| compound | space group | system | experiment | method | remark | result |
|---|---|---|---|---|---|---|
| ordered Na₀.₄Li₀.₆FeO₂ | Pna2₁ | (100) face | - | r2SCAN+U+rVV10 | - | ionization energy 5.04 eV |
| ThAl₂SrO₆ | P4/mmm | (210) face | - | DFT (r2SCAN) | - | surface energy per unit area 1.72 J m-2 |
| Ir₄DyCsGe₄ | P4/mmm | - | - | DFT (r2SCAN) | 4f moments left out | net spin moment 0.00 μB/atom |
| RuSn₁₆Ca₁₅O₄₈ | R3 | - | - | B3LYP | - | cell volume per atom 13.7 A^3/atom |
| RbBaZrNbO6 | P4/nmm | - | - | DFT (r2SCAN) | - | static dielectric constant for point-charge screening 111.4 |
| Zr₂CsN₃ | I4/mmm | - | - | DFT (r2SCAN) | - | crystal density 5.98 g/cm^3; decomposition energy (negative if stable) 22 meV/atom; E_coh 5.81 eV/atom |
| IrRhSe₃ | Pna2₁ | - | - | DFT (r2SCAN) | - | net spin moment 0.00 μB/atom |
| InMgAgS₃ | Cc | - | - | HSEsol | - | heat of formation -0.88 eV/atom |
| barium trimolybdate | P2₁/c | - | - | DFT (r2SCAN) | - | cell volume per atom 13.9 A^3/atom |
| Be₄HgTe₅ | I4̄ | element: Te | - | r2SCAN, initial state alone | - | mean initial-state E_B(Te 3d5/2) 571.33 eV; range of initial-state Te 3d5/2 binding energies across sites 0.02 eV |
| AgSbSiO₅ | C2/c | (221̄) face | - | DFT (r2SCAN) | - | surface energy per unit area 1.19 J m-2 |
| LuMg₂InO₁₀P₂ | P2₁/c | - | - | r2SCAN+rVV10 | - | cell volume per atom 12.2 A^3/atom |
| Ru₃Sr₂O₁₂ | I4₁/a | - | - | DFT (r2SCAN) | - | heat of formation -1.46 eV/atom |
| germanium diarsenide | Pnnm | - | - | DFT (r2SCAN) | - | shear modulus 30 GPa; elastic modulus (E) 79 GPa |
| BeSnF4 | Pnma | - | - | r2SCAN+rVV10 | - | calculated bandgap 4.79 eV |
| ThLa₃O₆I | Cmcm | - | - | hybrid DFT (HSE06) | - | calculated direct band gap 3.89 eV |
| Be₈MgC₃N₂ | P3̄m1 | neutral N vacancy defect (Vac_N), N-rich conditions | - | DFT (r2SCAN) | - | defect formation enthalpy ΔH_f 6.15 eV |
| ZnKAs | P4/nmm | - | ZnKAs (P63/mmc): volume = 26.43 Å³/atom (diffraction) | r2SCAN+rVV10 | - | cell volume per atom 23.7 A^3/atom |
| Sc₃BC₃ | P4/mmm | - | - | r2SCAN+rVV10 | - | heat of formation -0.70 eV/atom |
| Ga₆Cu₆Te₅Se₇ | P1 | - | - | r2SCAN+rVV10 | - | crystal density 5.81 g/cm^3; decomposition energy (negative if stable) 15 meV/atom; E_coh 3.53 eV/atom |
| Bi₃Gd₃Ca₂TeO₁₃ | C2/m | - | - | hybrid DFT (HSE06) | - | calculated direct band gap 2.43 eV; crystal density 6.29 g/cm^3; decomposition energy (negative if stable) 55 meV/atom |
| InAlP2 | Pmc21 | - | In0.5Al0.5P (zincblende random alloy, F-43m): smallest direct gap = 2.6 eV (film, low-temperature optical absorption) | hybrid DFT (HSE06) | - | calculated direct band gap 2.42 eV; crystal density 3.69 g/cm^3; decomposition energy (negative if stable) 12 meV/atom |
| Mg3BN3 | P63/mmc | - | - | DFT (r2SCAN) | - | elongation of the equilibrium morphology 1.94; Wulff shape flatness 1; percentage of total facet area from the dominant form in the equilibrium morphology 46 %; area-averaged γ of the equilibrium crystal shape (ECS) 1.36 J m-2; formation energy E_f of 5 nm NPs -0.896 eV/atom; equilibrium morphology sphericity 0.90 |
| Zr4Ni3Ge | Pmm2 | (001) surface, no spin | - | DFT-PBEsol | - | surface energy per unit area 1.68 J m-2 |
| Hf₃UC₄ | Cmmm | (010) face | - | DFT (r2SCAN) | on the HfC side of (010), N next to Hf, H to C and Hf | E_a(NH₃* dissociation, r2SCAN) 0.73 eV; r2SCAN transition-state energy for NH₃ dissociation -0.28 eV |
| As4S4 | C2/c | - | As4S4 (realgar, P21/c): band gap = 2.5 eV | DD-RSH-CAM with spin-orbit coupling | - | calculated bandgap 2.77 eV |
| ordered Hg₀.₄Cd₀.₆Se₀.₂S₀.₈ | I4̄m2 | - | - | G0W0 with spin-orbit coupling | - | calculated bandgap 1.04 eV |
| SnIr₂ZrSb₂ | P4̄m2 | - | - | r2SCAN+rVV10 | - | net spin moment 0.00 μB/atom |
| Ca3Co(SeO3)4 | I41/a | - | - | r2SCAN+U | - | cell volume per atom 16.2 A^3/atom |
| W₄Ta₂₀AsS₃ | P4mm | - | - | DFT (r2SCAN) | - | cell volume per atom 17.5 A^3/atom |
| Cu₁₆TlB₁₅S₃₂ | P4̄ | - | - | r2SCANh | - | calculated bandgap 2.44 eV |
| thallium(I) borohydride | F4̄3m | - | - | r2SCAN+rVV10 | - | net spin moment 0.00 μB/atom |